Relaxed structures from a DFT study of interstitial C in PbZrO3 (Pbam)

They can include metastable forms and reference structures, such as a clean host or a free molecule. Learned potentials proposed many of the starting structures, and made any amorphous part.

A periodic cell (CO48Pb16Zr16, charge +4), relaxed in r2SCAN with forces of up to 0.10 eV/Å left:
81
Lattice="-5.9157 0 8.2202 5.9157 0 8.2202 0 11.8259 0" pbc="T T T"
O 0.057 2.916 1.636
O -0.233 9.048 1.921
Zr -1.436 7.371 2.042
Zr -1.444 1.501 2.105
Zr 1.475 4.407 2.146
O -0.068 5.863 2.301
O 0.053 0.08 2.425
Pb 1.796 7.411 4.04
Pb -1.175 10.223 4.009
O -1.229 1.962 4.128
O -1.634 7.731 4.127
O 1.278 10.043 4.107
Pb 1.267 1.338 4.156
O 1.174 3.997 4.195
Pb -1.286 4.605 4.159
O 2.922 5.944 5.764
O 0.034 0.126 5.888
O -3.008 5.91 5.882
O -2.967 11.794 5.935
Zr -1.637 1.388 5.995
O -0.106 5.816 6.029
O 2.971 0.007 6.072
Zr 1.527 10.327 6.13
Zr 1.6 4.53 6.216
Zr -1.426 7.396 6.155
Zr -4.404 10.332 6.189
O 2.78 8.738 6.332
O -2.898 2.994 6.358
O 3.017 2.992 6.444
O -3.17 8.716 6.352
O -0.203 9.028 6.431
O 0.052 2.903 7.065
Pb 2.088 1.113 8.223
O 4.535 1.107 8.219
O -1.196 1.497 8.218
Pb -4.647 1.644 8.215
C -0.317 2.47 8.217
Pb 4.438 4.302 8.219
Pb -1.964 4.724 8.203
O -4.288 4.792 8.219
O 1.79 4.966 8.218
O -1.822 7.143 8.219
O 4.184 7.12 8.219
Pb -4.22 7.441 8.219
Pb 1.742 7.488 8.219
Pb -1.136 10.247 8.222
Pb 4.669 10.274 8.22
O -4.758 10.619 8.218
O 1.262 10.599 8.218
O 0.051 2.906 9.368
O 3.016 2.992 9.989
O -0.202 9.027 10.006
O -2.893 2.998 10.084
O -3.166 8.722 10.082
O 2.781 8.739 10.106
Zr 1.599 4.53 10.22
Zr -4.403 10.332 10.248
Zr -1.426 7.393 10.281
Zr 1.527 10.326 10.308
O 2.97 0.009 10.365
Zr -1.636 1.389 10.442
O -0.103 5.817 10.412
O 0.037 0.129 10.543
O -2.969 11.799 10.496
O -3.011 5.918 10.567
O 2.921 5.944 10.669
O 1.175 3.995 12.24
Pb 1.265 1.335 12.28
O -1.227 1.959 12.31
Pb -1.294 4.602 12.272
O -1.633 7.736 12.311
O 1.273 10.04 12.329
Pb 1.798 7.411 12.397
Pb -1.178 10.217 12.432
O 0.056 0.082 14.015
O -0.069 5.864 14.135
Zr -1.446 1.499 14.332
Zr 1.468 4.406 14.285
Zr -1.438 7.371 14.395
O -0.236 9.05 14.517
O 0.056 2.917 14.803

A periodic cell (CO48Pb16Zr16), relaxed in r2SCAN with forces of up to 0.37 eV/Å left:
81
Lattice="-5.9157 0 8.2202 5.9157 0 8.2202 0 11.8259 0" pbc="T T T"
O 0.195 2.816 1.769
O -0.248 8.996 1.763
Zr 1.421 4.449 2.021
Zr -1.455 7.365 2.033
Zr 1.4 10.283 2.03
O -0.007 5.917 2.146
O 0.022 0.018 2.393
O -1.359 1.823 4.086
O 1.637 4.127 4.07
Pb -1.807 4.436 4.105
Pb 1.798 7.38 4.067
O -1.628 7.771 4.092
O 1.202 9.882 4.113
Pb -1.184 10.364 4.14
Pb 1.094 1.568 4.18
O 0.001 0 5.75
O -2.944 5.9 5.753
O 2.974 5.899 5.768
O 2.976 11.809 5.947
O 0.012 5.946 6.022
Zr 4.395 1.473 6.108
Zr 1.438 4.486 6.133
Zr -1.436 7.388 6.147
Zr 1.524 10.359 6.112
O -2.939 11.808 6.136
Zr -1.527 1.48 6.171
Zr -4.391 10.353 6.172
O 0.243 2.822 6.251
O 2.732 8.709 6.341
O -2.761 3.097 6.379
O 3.15 3.085 6.372
O -3.19 8.697 6.353
O -0.24 9.04 6.415
O -0.977 1.254 8.134
Pb 1.31 1.561 8.138
Pb 4.611 10.273 8.142
O -4.936 10.558 8.132
O 4.718 1.11 8.182
Pb -4.74 1.469 8.2
Pb -1.748 4.412 8.209
Pb 4.188 4.361 8.188
O -4.111 4.789 8.191
O 1.794 4.776 8.191
O -1.812 7.045 8.19
O 4.115 7.07 8.191
Pb -4.18 7.419 8.216
Pb 1.719 7.463 8.193
Pb -1.175 10.371 8.206
O 1.201 10.704 8.18
C -2.962 0.009 9.683
O 0.252 2.829 9.98
O 3.175 3.107 10.01
O 2.737 8.715 10.024
O -0.192 9.011 9.989
O -2.738 3.108 10.053
O -3.174 8.728 10.055
Zr -1.427 7.392 10.24
Zr -1.402 1.549 10.25
Zr 4.384 1.454 10.254
Zr 1.45 4.473 10.252
Zr 1.529 10.367 10.255
O 2.954 0.002 10.383
O -0.009 5.903 10.362
O -2.957 5.913 10.565
O -0.018 11.814 10.611
O 2.961 5.909 10.655
O -2.955 -0.001 10.992
Pb -1.797 4.471 12.249
Pb 1.188 1.465 12.345
O -1.198 1.945 12.332
O 1.626 4.053 12.309
Pb 1.805 7.415 12.346
O -1.635 7.7 12.291
O 1.357 10.002 12.307
Pb -1.1 10.263 12.414
O 0.02 0.016 13.97
O 0.023 5.919 14.242
Zr 1.436 4.439 14.363
Zr -1.437 7.342 14.357
O -0.265 9.025 14.465
O 0.208 2.816 14.654

A periodic cell (CO48Pb16Zr16, atomic moments summing to 1.3 μB), relaxed in r2SCAN with forces of up to 0.19 eV/Å left:
81
Lattice="-5.9157 0 8.2202 5.9157 0 8.2202 0 11.8259 0" pbc="T T T"
O -0.251 8.979 1.729
O 0.225 2.783 1.819
Zr 1.427 4.441 2.023
Zr 1.337 10.217 2.031
O -0.003 5.911 2.145
O 0.002 11.825 2.417
Pb 1.119 1.537 4.124
O -1.386 1.817 4.089
O 1.649 4.13 4.076
Pb -1.804 4.423 4.119
Pb 1.798 7.357 4.079
O -1.638 7.765 4.077
O 1.227 9.893 4.09
Pb -1.213 10.376 4.175
O 0.002 0.004 5.747
O -2.946 5.902 5.756
O 2.972 5.901 5.777
O -0.007 5.914 6.009
O 2.975 11.811 5.989
Zr 1.434 4.468 6.136
Zr -1.417 7.397 6.136
Zr 1.511 10.35 6.118
O -2.945 11.814 6.099
Zr -1.523 1.485 6.159
Zr -4.395 10.348 6.161
O 0.212 2.825 6.304
O -3.18 8.703 6.346
O -0.187 8.997 6.335
O -2.765 3.099 6.364
O 3.122 3.064 6.391
O 2.763 8.732 6.365
Pb 1.322 1.523 8.098
Pb 4.594 10.316 8.104
O 4.721 1.12 8.182
O -1.034 1.19 8.161
Pb -4.66 1.446 8.246
Pb -1.746 4.438 8.175
Pb 4.187 4.357 8.171
O -4.121 4.787 8.187
O 1.802 4.798 8.188
O -1.799 7.048 8.187
O 4.109 7.04 8.187
Pb -4.178 7.391 8.183
Pb 1.724 7.469 8.177
O -4.883 10.633 8.16
O 1.201 10.694 8.181
Pb -1.254 10.396 8.251
C -2.964 0.006 9.784
O 0.258 2.842 9.949
O -2.72 3.123 10.035
O 3.179 3.11 9.993
O -3.192 8.712 10.038
O 2.74 8.718 9.998
O -0.219 9.04 10.037
Zr 4.382 1.457 10.245
Zr 1.463 4.489 10.244
Zr 4.447 7.345 10.246
Zr -1.432 7.396 10.243
Zr 1.532 10.365 10.247
Zr -1.339 1.612 10.25
O 2.953 0.004 10.373
O -0.014 5.906 10.363
O -0.002 0.004 10.633
O -2.959 5.915 10.575
O 2.957 5.912 10.647
O -2.96 0.009 11.095
O -1.222 1.936 12.31
O 1.637 4.059 12.295
Pb -1.794 4.492 12.267
O -1.647 7.696 12.297
O 1.383 10.009 12.31
Pb 1.216 1.444 12.371
Pb 1.801 7.415 12.366
Pb -1.126 10.295 12.357
O 0.015 0.01 13.963
O 0.039 5.947 14.227
Zr -1.506 1.483 14.335
Zr 1.417 4.429 14.352
Zr -1.431 7.359 14.361
O -0.235 9.025 14.515
O 0.157 2.858 14.574

A periodic cell (CO48Pb16Zr16, charge -2), relaxed in r2SCAN with forces of up to 0.11 eV/Å left:
81
Lattice="-5.9157 0 8.2202 5.9157 0 8.2202 0 11.8259 0" pbc="T T T"
O -0.151 8.947 1.751
O 0.21 2.78 1.966
Zr 1.411 4.464 2.05
O -0.01 5.91 2.145
Zr -1.445 7.38 2.061
Zr 1.461 10.416 2.078
O -0.095 11.82 2.643
Pb 1.775 7.52 4.047
Pb 1.137 1.531 4.102
O -1.375 1.892 4.139
O 1.623 4.112 4.123
O -1.533 7.655 4.095
Pb -1.818 4.502 4.151
O 1.239 9.991 4.157
Pb -1.206 10.422 4.226
O -2.951 5.889 5.81
O 2.984 5.862 5.85
O -0.051 11.817 5.851
O 2.941 0.019 5.997
O -3.004 0.06 5.951
O -0.046 5.896 6.119
O -3.205 8.653 6.107
Zr -1.556 1.514 6.165
Zr 4.381 1.489 6.165
Zr 1.417 4.484 6.158
Zr -1.453 7.412 6.162
Zr 1.55 10.373 6.175
O 2.713 8.682 6.304
O 0.189 2.828 6.428
O 3.101 3.066 6.444
O -2.738 3.165 6.365
O -0.208 9.017 6.42
O -1.241 1.183 8.227
O 4.739 1.223 8.227
Pb -4.572 1.545 8.223
Pb 1.206 1.585 8.225
Pb 4.12 4.397 8.225
Pb -1.774 4.457 8.228
O -4.149 4.783 8.227
O 1.775 4.791 8.227
O 4.066 7.05 8.228
O -1.844 7.202 8.228
Pb 1.723 7.444 8.232
Pb -4.238 7.584 8.236
O -3.917 10.099 8.228
Pb -1.181 10.347 8.229
Pb 4.672 10.329 8.229
O 1.211 10.655 8.228
C -5.004 11.094 8.23
O 0.188 2.826 10.028
O 3.103 3.069 10.011
O -0.207 9.016 10.036
O -2.74 3.162 10.079
O 2.716 8.685 10.155
Zr -1.556 1.513 10.288
Zr 4.381 1.491 10.287
Zr 1.417 4.484 10.297
O -0.047 5.896 10.332
Zr -1.452 7.411 10.295
O -3.206 8.652 10.344
Zr 1.55 10.375 10.281
O 2.942 0.021 10.459
O -3.001 0.055 10.503
O -2.951 5.888 10.643
O 2.978 5.867 10.603
O -0.049 11.819 10.604
Pb -1.203 10.422 12.229
O -1.384 1.891 12.315
O 1.621 4.115 12.33
Pb -1.818 4.5 12.309
O 1.238 9.993 12.299
Pb 1.139 1.531 12.352
Pb 1.773 7.522 12.409
O -1.536 7.654 12.361
O -0.093 11.823 13.812
O -0.008 5.915 14.31
Zr 1.409 4.467 14.406
Zr -1.445 7.383 14.396
Zr 1.462 10.415 14.379
O 0.202 2.788 14.481
O -0.154 8.954 14.699

A periodic cell (CO48Pb16Zr16, charge -1, atomic moments summing to 0.7 μB), relaxed in r2SCAN with forces of up to 0.20 eV/Å left:
81
Lattice="-5.9157 0 8.2202 5.9157 0 8.2202 0 11.8259 0" pbc="T T T"
O -0.163 8.993 1.715
O 0.19 2.808 1.911
Zr 1.421 4.477 2.066
Zr -1.429 7.4 2.051
Zr 1.479 10.392 2.116
O 0.025 5.952 2.165
O -0.084 0.004 2.643
Pb 1.127 1.516 4.118
O -1.382 1.903 4.141
O 1.627 4.11 4.122
Pb -1.809 4.518 4.108
Pb 1.795 7.477 4.056
O -1.55 7.673 4.089
O 1.254 9.97 4.159
Pb -1.22 10.435 4.218
O -2.921 5.861 5.81
O -0.043 11.825 5.839
O -2.982 0.018 5.927
O 3 5.865 5.86
O 2.948 0.003 6.002
O -0.022 5.919 6.095
O -3.223 8.628 6.125
Zr -1.567 1.504 6.174
Zr 4.368 1.483 6.155
Zr 1.411 4.478 6.16
Zr -1.447 7.41 6.164
Zr 1.535 10.37 6.176
O 0.161 2.841 6.427
O -2.807 3.098 6.448
O 3.093 3.062 6.435
O 2.747 8.719 6.361
O -0.203 9.019 6.416
O -1.236 1.155 8.228
O 4.723 1.208 8.228
Pb -4.685 1.636 8.224
Pb 1.198 1.597 8.225
Pb -1.775 4.43 8.227
Pb 4.112 4.399 8.226
O -4.17 4.799 8.227
O 1.763 4.781 8.227
O 4.087 7.049 8.228
O -1.838 7.187 8.228
Pb 1.725 7.438 8.23
Pb -4.224 7.517 8.231
O -3.907 10.171 8.227
Pb -1.173 10.335 8.227
Pb 4.637 10.348 8.23
O 1.217 10.668 8.227
C -4.95 11.081 8.227
O 0.16 2.84 10.027
O -2.807 3.097 10.003
O 3.095 3.064 10.021
O -0.203 9.018 10.038
O 2.751 8.722 10.093
Zr -1.568 1.503 10.282
Zr 4.367 1.483 10.299
Zr 1.41 4.477 10.293
Zr -1.446 7.409 10.292
O -3.222 8.629 10.329
Zr 1.534 10.37 10.279
O -0.023 5.918 10.358
O -2.983 0.016 10.528
O 2.945 0.005 10.455
O -0.042 0 10.617
O -2.921 5.86 10.642
O 2.995 5.87 10.594
Pb -1.219 10.435 12.24
Pb 1.128 1.514 12.336
O -1.385 1.904 12.314
O 1.625 4.112 12.332
Pb -1.806 4.519 12.346
O 1.252 9.971 12.296
Pb 1.795 7.476 12.4
O -1.551 7.672 12.366
O -0.081 0.007 13.811
O 0.027 5.956 14.289
Zr 1.481 10.392 14.338
Zr 1.42 4.478 14.388
Zr -1.429 7.402 14.405
O 0.185 2.814 14.544
O -0.165 8.997 14.738

A periodic cell (CO48Pb16Zr16, charge +1, atomic moments summing to 0.6 μB), relaxed in r2SCAN with forces of up to 0.33 eV/Å left:
81
Lattice="-5.9157 0 8.2202 5.9157 0 8.2202 0 11.8259 0" pbc="T T T"
O -0.217 9.125 1.83
O 0.37 2.524 1.881
Zr 1.313 4.364 2.06
C -0.8 5.171 2.21
O 0.08 6.252 2.18
O -0.004 11.783 2.536
Pb 1.226 1.442 3.976
O -1.362 1.866 4.109
O 1.651 4.142 4.113
Pb 1.84 7.54 4.055
O -1.739 7.687 4.099
O 1.359 9.979 4.115
Pb -1.196 10.479 4.155
Pb -1.624 4.283 4.509
O 0.041 0.046 5.79
O 3.099 5.787 5.874
O 0.084 6 6.045
O -2.91 11.786 5.958
Zr 4.362 1.475 6.132
O -2.913 5.892 6.083
Zr -1.417 7.39 6.138
O 3.061 11.711 6.101
Zr -1.514 1.448 6.201
Zr 1.456 4.466 6.174
Zr -4.385 10.383 6.171
Zr 1.524 10.358 6.16
O -3.228 8.686 6.312
O 2.704 8.667 6.294
O 0.077 2.945 6.444
O -2.848 3.025 6.434
O -0.226 9.054 6.373
O 2.97 2.924 6.469
Pb 4.215 4.413 8.029
Pb -4.644 1.54 8.142
Pb 1.615 7.401 8.119
Pb 4.667 10.439 8.103
O -1.206 1.135 8.234
O 4.787 1.098 8.202
Pb 1.262 1.576 8.172
O -4.275 4.666 8.248
O 1.83 4.893 8.236
O 4.112 7.183 8.228
O -1.698 7.275 8.23
Pb -4.113 7.371 8.245
Pb -1.235 10.221 8.227
O 1.161 10.646 8.223
O -4.736 10.693 8.211
Pb -1.833 4.395 8.284
O 3.056 2.944 9.867
O 0.147 2.947 10.018
O -2.808 3.069 10.068
O 2.583 8.648 10.089
O -3.194 8.697 10.149
O -0.279 9.107 10.115
Zr 4.362 7.713 10.247
Zr -1.536 1.461 10.27
Zr 4.396 1.469 10.262
Zr 1.497 4.365 10.262
Zr -1.348 7.343 10.277
Zr -4.385 10.37 10.271
Zr 1.494 10.417 10.272
O -2.978 0.033 10.431
O 3.798 5.577 10.443
O 0.231 6.038 10.36
O 3.05 11.73 10.408
O -2.882 5.843 10.481
O 0.065 0.09 10.67
Pb -1.838 4.47 12.201
O -1.35 1.847 12.325
O 1.76 4.269 12.302
O -1.609 7.69 12.323
O 1.316 9.972 12.328
Pb -1.177 10.266 12.337
Pb 1.144 1.462 12.386
Pb 1.705 7.531 12.539
O 0.062 0.058 14
O 0.096 6.037 14.287
Zr 1.408 4.477 14.364
Zr -1.446 7.391 14.415
O -0.243 9.083 14.518
O 0.105 2.889 14.558

A periodic cell (CO48Pb16Zr16, charge +3, atomic moments summing to 0.7 μB), relaxed in r2SCAN with forces of up to 0.24 eV/Å left:
81
Lattice="-5.9157 0 8.2202 5.9157 0 8.2202 0 11.8259 0" pbc="T T T"
O 0.043 2.935 1.666
O -0.244 9.061 1.917
Zr -1.447 7.378 2.045
Zr -1.45 1.492 2.104
Zr 1.462 4.422 2.131
O -0.068 5.887 2.297
O 0.072 0.089 2.434
Pb -1.17 10.237 4.017
Pb 1.27 1.361 4.144
O -1.222 1.948 4.131
Pb 1.787 7.387 4.068
O -1.652 7.748 4.122
O 1.298 10.039 4.098
O 1.171 4.007 4.192
Pb -1.322 4.594 4.16
O -3.022 5.933 5.833
O 2.912 5.923 5.779
O 0.067 0.141 5.874
Zr -1.611 1.427 6.042
O -0.107 5.831 6.012
O -2.942 11.808 6.007
O 3.004 11.799 6.021
Zr 1.523 10.332 6.123
Zr 1.555 4.5 6.22
Zr -1.443 7.396 6.162
Zr -4.392 10.341 6.191
O -2.884 3.038 6.314
O 2.759 8.727 6.341
O -3.168 8.728 6.384
O -0.216 9.039 6.407
O 3.004 2.972 6.459
O -0.001 2.963 7.027
Pb 2.013 1.112 8.226
O 4.694 1.096 8.217
O -1.168 1.447 8.218
Pb -4.709 1.605 8.219
C -0.101 2.31 8.219
Pb 4.394 4.305 8.22
Pb -1.888 4.598 8.218
O -4.29 4.784 8.217
O 1.788 4.958 8.218
O -1.811 7.117 8.219
O 4.169 7.115 8.218
Pb -4.203 7.412 8.224
Pb 1.735 7.475 8.218
Pb -1.157 10.264 8.221
Pb 4.664 10.298 8.222
O -4.775 10.636 8.218
O 1.236 10.612 8.217
O -0.007 2.968 9.409
O 2.999 2.967 9.97
O -0.212 9.036 10.026
O -2.889 3.034 10.119
O -3.166 8.731 10.053
O 2.759 8.727 10.093
Zr 1.554 4.499 10.217
Zr -4.392 10.343 10.247
Zr -1.441 7.395 10.276
Zr 1.522 10.33 10.315
Zr -1.612 1.427 10.396
O -0.103 5.833 10.425
O -2.941 11.806 10.435
O 3.002 11.802 10.4
O 0.069 0.145 10.556
O -3.024 5.936 10.596
O 2.914 5.921 10.66
O 1.17 4.006 12.243
Pb 1.264 1.361 12.296
O -1.219 1.948 12.306
Pb -1.316 4.591 12.282
O -1.653 7.744 12.315
O 1.301 10.04 12.338
Pb 1.788 7.385 12.369
Pb -1.174 10.24 12.43
O 0.068 0.084 13.998
O -0.071 5.884 14.137
Zr -1.453 1.492 14.336
Zr 1.462 4.421 14.309
Zr -1.448 7.378 14.392
O -0.246 9.062 14.517
O 0.049 2.93 14.766

A periodic cell (CO48Pb16Zr16, charge +2), relaxed in r2SCAN with forces of up to 0.33 eV/Å left:
81
Lattice="-5.9157 0 8.2202 5.9157 0 8.2202 0 11.8259 0" pbc="T T T"
O -0.112 8.924 1.806
O 0.243 2.752 1.963
Zr -1.387 7.3 2.011
Zr 1.514 10.348 2.136
O -0.045 5.809 2.223
O -0.01 11.772 2.241
Pb -1.584 10.217 3.514
Pb 1.159 1.643 3.971
Pb -1.787 4.397 3.986
O -1.278 1.675 4.106
O 1.645 4.025 4.092
Pb 1.821 7.335 4.127
O -1.649 7.731 4.066
O 1.507 10.046 4.13
O -2.948 5.873 5.703
O 2.946 5.887 5.751
C -1.001 10.293 5.933
O 0.036 5.933 6.015
O -0.261 11.383 5.963
O 2.989 0.029 6.063
O -3.19 0.297 6.062
Zr 1.427 4.423 6.143
Zr -1.534 7.263 6.11
Zr -4.224 10.344 6.13
Zr -1.567 1.543 6.164
O -0.296 9.19 6.207
Zr 1.76 10.322 6.154
O 0.299 2.669 6.292
O 3.226 3.131 6.327
O -2.679 3.164 6.358
O -3.201 8.593 6.417
O 2.804 8.655 6.387
Pb 4.854 10.335 8.075
O 1.25 10.592 8.143
O -1.156 1.153 8.171
O 4.774 1.24 8.189
Pb -4.613 1.395 8.217
Pb 1.238 1.489 8.23
Pb 4.187 4.35 8.187
O -4.131 4.723 8.186
O 1.807 4.727 8.189
O -1.754 6.994 8.186
O 4.148 6.994 8.189
O -4.645 10.606 8.171
Pb -1.714 4.407 8.262
Pb 1.787 7.35 8.255
Pb -4.183 7.498 8.25
Pb -1.46 10.454 8.691
O -3.051 8.788 9.95
O 0.194 2.788 9.969
O -2.763 3.08 10.033
O 3.193 3.108 10.052
O 2.834 8.742 10.075
O -0.106 8.903 10.104
Zr 1.491 10.342 10.148
Zr 4.397 1.452 10.225
Zr -4.467 4.433 10.227
O -2.934 11.812 10.215
O 2.936 0.006 10.333
Zr -1.494 1.506 10.281
Zr 1.423 4.4 10.268
Zr -1.419 7.336 10.257
O -0.008 5.853 10.375
O -0.099 11.686 10.453
O -2.992 5.917 10.627
O 2.928 5.918 10.595
Pb 1.769 7.405 12.206
O -1.307 1.75 12.298
O 1.669 4.012 12.293
O -1.639 7.688 12.313
O 1.49 10.072 12.297
Pb -1.779 4.431 12.374
Pb -1.067 10.296 12.41
Pb 1.251 1.451 12.472
O -0.033 11.706 14.075
O -0.032 5.81 14.192
Zr -1.376 7.33 14.349
Zr -1.482 1.481 14.36
Zr 1.449 4.42 14.357
O 0.325 2.699 14.471
O -0.131 8.962 14.513

A periodic cell (CO48Pb16Zr16, charge +2), relaxed in r2SCAN with forces of up to 0.22 eV/Å left:
81
Lattice="-5.9157 0 8.2202 5.9157 0 8.2202 0 11.8259 0" pbc="T T T"
O 0.174 2.805 1.815
O -0.256 9.053 1.847
O 0.051 6.01 1.945
Zr -1.452 7.378 2.029
Zr 1.376 4.548 2.107
O 0.021 0.002 2.434
Pb -1.156 10.328 4.014
Pb 1.047 1.428 4.094
O -1.339 1.854 4.075
O 0.988 4.251 4.11
Pb 1.809 7.526 4.116
O -1.63 7.59 4.099
O 1.339 9.989 4.086
Pb -1.7 4.437 4.191
O -0.038 11.782 5.745
O 3.017 5.801 5.782
O -3.075 0.095 5.871
O -2.944 5.867 6.023
Zr -1.518 1.459 6.148
Zr 1.464 4.424 6.076
Zr -1.439 7.388 6.13
Zr -4.402 10.355 6.139
O 2.969 11.811 6.072
O -2.753 3.083 6.234
Zr 4.466 7.455 6.23
O 2.736 8.684 6.247
Zr 1.537 10.357 6.163
Zr 4.393 1.442 6.259
O -0.083 5.828 6.253
O -3.109 8.787 6.406
O -0.152 8.951 6.372
O 0.155 2.796 6.48
O 3.02 2.95 6.573
Pb -1.597 4.565 7.98
O -1.289 1.002 8.144
Pb 1.423 1.661 8.114
Pb -4.204 7.448 8.137
Pb -1.216 10.194 8.128
O 4.778 1.095 8.222
O 1.737 4.811 8.208
O -1.791 7.091 8.227
O 4.028 7.13 8.214
Pb 1.609 7.33 8.248
O 1.182 10.612 8.22
O -4.751 10.691 8.198
Pb -4.675 1.662 8.269
O -4.1 4.421 8.278
Pb 4.105 4.494 8.27
Pb 4.707 10.33 8.276
O 3.007 2.97 9.948
O 0.043 2.88 9.951
Zr -1.318 1.261 10.088
O -3.228 8.65 10.093
O -0.264 9.059 10.063
Zr -1.459 7.416 10.237
O 2.663 8.63 10.178
Zr -4.353 10.382 10.25
Zr 4.373 1.481 10.267
Zr 1.411 4.421 10.283
O 0.098 6.046 10.316
Zr 1.546 10.347 10.259
O -2.861 11.739 10.388
O 3.049 11.723 10.422
O 3.024 5.812 10.526
O -2.815 2.859 10.617
O 0.064 0.012 10.746
O -2.885 5.786 10.663
C -2.465 2.913 11.89
Pb 1.762 7.412 12.169
O -1.69 1.898 12.252
O 1.54 4.195 12.339
O -1.599 7.622 12.339
O 1.287 9.914 12.326
Pb -1.166 10.314 12.317
Pb -1.378 4.962 12.4
Pb 1.405 1.47 12.572
O -0.048 0.025 13.875
Zr 1.435 4.469 14.421
O 0.2 2.749 14.506
O 0.001 5.941 14.465
O -0.185 9.025 14.638

A periodic cell (CO48Pb16Zr16), relaxed in r2SCAN with forces of up to 0.32 eV/Å left:
81
Lattice="-5.9157 0 8.2202 5.9157 0 8.2202 0 11.8259 0" pbc="T T T"
O 0.165 2.901 1.705
O -0.255 9.068 1.884
Zr 1.437 4.477 2.039
Zr -1.43 7.384 2.029
O 0.052 5.982 2.171
O 0.026 0.044 2.418
O -1.108 2.052 4.042
Pb 1.801 7.442 4.018
Pb -1.123 10.358 3.985
Pb 1.214 1.541 4.126
O 1.637 4.078 4.08
Pb -1.759 4.497 4.132
O -1.642 7.739 4.091
O 1.358 10.015 4.086
C -2.967 0.045 5.303
O 2.935 5.945 5.753
O -2.981 5.951 5.833
O -0.031 11.809 5.781
O 2.926 0.053 6.044
O -0.05 5.881 6.013
Zr -1.416 1.564 6.125
Zr 1.445 4.496 6.146
Zr -1.431 7.407 6.132
Zr 1.527 10.379 6.141
Zr 4.393 1.474 6.151
O 0.297 2.796 6.337
O -2.722 3.131 6.342
O 3.203 3.15 6.35
O -3.127 8.791 6.372
O 2.774 8.762 6.387
O -0.151 8.986 6.418
O -2.972 0.039 6.603
O -1.071 1.241 8.219
O 4.725 1.153 8.221
Pb 1.27 1.537 8.246
Pb -4.741 1.59 8.243
Pb -1.761 4.423 8.194
Pb 4.181 4.382 8.219
O -4.116 4.792 8.197
O 1.774 4.769 8.194
O -1.799 7.067 8.199
O 4.141 7.087 8.196
Pb -4.158 7.459 8.173
Pb 1.735 7.484 8.196
Pb -1.17 10.296 8.211
Pb 4.66 10.319 8.225
O -4.83 10.612 8.215
O 1.197 10.708 8.222
O -2.79 3.089 10.005
O 3.127 3.084 10.017
O -3.196 8.708 10.048
O 2.733 8.719 10.047
O -0.23 9.031 9.968
O 0.216 2.832 10.104
Zr -1.532 1.492 10.229
Zr -1.424 7.379 10.248
Zr -4.38 10.39 10.225
Zr 4.404 1.507 10.301
Zr 1.441 4.472 10.256
Zr 1.529 10.369 10.288
O -2.912 11.802 10.31
O 0.042 5.968 10.388
O 2.993 11.817 10.443
O 0.028 0.027 10.647
O -2.929 5.908 10.614
O 2.987 5.906 10.585
Pb 1.105 1.529 12.251
O -1.357 1.843 12.311
O 1.65 4.126 12.315
Pb 1.769 7.38 12.262
O -1.638 7.778 12.295
O 1.13 9.811 12.256
Pb -1.196 10.335 12.264
Pb -1.801 4.431 12.35
O -0.008 0.012 14.005
O -0.041 5.897 14.221
Zr 1.428 10.303 14.334
Zr 1.424 4.477 14.36
Zr -1.454 7.384 14.356
O 0.212 2.827 14.614
O -0.22 9.003 14.582

A periodic cell (CO48Pb16Zr16), relaxed in r2SCAN with forces of up to 0.30 eV/Å left:
81
Lattice="-5.9157 0 8.2202 5.9157 0 8.2202 0 11.8259 0" pbc="T T T"
O -0.124 8.863 1.472
O 0.284 2.721 1.888
Zr 1.437 4.412 2.026
Zr -1.404 7.376 2.02
O -0.039 5.841 2.195
O -0.062 11.708 2.476
Pb 1.171 1.476 4.077
O -1.297 1.826 4.09
O 1.657 4.08 4.086
Pb -1.794 4.407 4.067
Pb 1.809 7.179 4.109
O -1.585 7.767 4.09
C 1.048 9.623 4.075
Pb -1.367 10.436 4.108
O 2.113 10.395 4.096
O -0.05 11.718 5.703
O -2.973 5.934 5.771
O 2.877 5.974 5.757
O -2.954 0.003 5.967
O 0.003 5.878 5.968
Zr -1.506 1.46 6.138
Zr -4.373 10.358 6.142
Zr 4.372 1.43 6.169
Zr 1.435 4.404 6.153
Zr -1.402 7.369 6.168
Zr 1.491 10.331 6.243
O 2.847 0.129 6.263
O 0.265 2.739 6.301
O -2.726 3.096 6.334
O 3.226 3.17 6.313
O -3.1 8.763 6.414
O 2.836 8.794 6.516
O -0.153 8.89 6.686
Pb 4.646 10.236 8.123
O -4.769 10.758 8.142
O -1.127 1.222 8.175
O 4.788 1.232 8.226
Pb -4.646 1.49 8.182
Pb 1.27 1.479 8.204
Pb -1.722 4.37 8.19
Pb 4.2 4.367 8.205
O -4.126 4.685 8.199
O 1.791 4.68 8.199
O -1.774 6.944 8.216
O 4.135 6.938 8.181
Pb -4.178 7.421 8.208
Pb 1.742 7.428 8.217
Pb -1.261 10.242 8.296
O 1.147 10.755 8.256
O -3.055 8.822 9.874
O 2.848 8.791 9.954
O -0.146 8.944 10.04
O -3.094 0.158 10.145
O 0.233 2.775 10.131
O 3.214 3.121 10.079
O -2.676 3.184 10.081
Zr -1.545 1.435 10.226
Zr -4.416 10.338 10.151
Zr 4.407 1.453 10.261
Zr 1.427 4.43 10.258
Zr -1.425 7.343 10.263
Zr 1.545 10.352 10.259
O 2.927 0.035 10.429
O -0.049 5.845 10.39
O -3.068 6.004 10.628
O 2.92 5.954 10.622
O -0.056 11.779 10.608
Pb 1.116 1.506 12.298
O -1.416 1.78 12.306
O 1.657 4.088 12.307
Pb -1.78 4.273 12.322
Pb 1.839 7.316 12.337
O -1.691 7.756 12.31
O 1.38 9.999 12.309
Pb -1.078 10.285 12.319
O -0.043 11.793 14.007
O -0.016 5.876 14.22
Zr 1.433 4.422 14.36
Zr -1.424 7.342 14.362
O 0.21 2.8 14.496
O -0.166 8.962 14.574
